Q: What does LAK give for tetragonal scandium tantalum oxide (ScTaO₄) (P4̄m2)?
A: The computed smallest direct gap is 3.758 eV.

Task: estimate the PBEsol result for hexagonal CFKO₃Sr (P6̄m2) (-1% equibiaxial strain in (0001)).
Answer: computed smallest direct gap 4.376 eV
Experimentally, unstrained CFKO3Sr (P-6m2) has an optical gap of 6.36 eV (single crystal, UV transmission cut-off wavelength).